Calculated properties

crystal, symmetry, system, functional, result, measured
K2NiF4-type distrontium ruthenate, -, -, BEEF-vdW, speed of sound for longitudinal waves 6.05 km s⁻¹; shear sound velocity 3.35 km s⁻¹; Debye characteristic temperature 459 K, "Debye temperature 410 K (calorimetric, T^3 term of the specific heat)"
cubic barium titanate, -, -, vdW-DF-cx, isotropic modulus of rigidity 118 GPa; polycrystalline Young's modulus E 289 GPa; Poisson's ratio (polycrystalline average) 0.230; elastic constant C11 318 GPa; elastic constant C12 109 GPa; elastic constant C13 109 GPa, "Young's modulus 120 GPa (cubic, ceramic, above Tc), C11 214 GPa (cubic), C12 140 GPa (cubic); BaTiO3 (P4mm): shear modulus 37 GPa (298 K), Poisson's ratio 0.3 (ceramic, approximate value)"
NaYTe4O10, P42/nbc, on the r2SCAN structure, CAM-B3LYP, theoretical Eg 7.50 eV, -
rhombohedral sulfur, R-3, -, r²SCAN+D4, speed of sound for longitudinal waves 3.19 km s⁻¹; shear sound velocity 1.90 km s⁻¹; Debye characteristic temperature 211 K, "S (α, orthorhombic, Fddd): Debye temperature 527 K (298 K)"
BiSeI, Pnma, -, r²SCANh, theoretical minimum direct band gap 2.38 eV, "BiSeI (Pnma): smallest direct gap 1.39 eV (film, room-temperature photoluminescence peak)"
KOH, P21/c, -, vdW-DF-cx, cell volume per atom 13.5 Å3/atom, volume 14.04 Å³/atom (diffraction)
pyrite-type osmium ditelluride, -, -, RPBE, E_form 0.01 eV per atom, -
Mn2SiO4, Pnma, -, rev-vdW-DF2, cell volume per atom 11.5 Å3/atom, volume 11.61 Å³/atom (diffraction)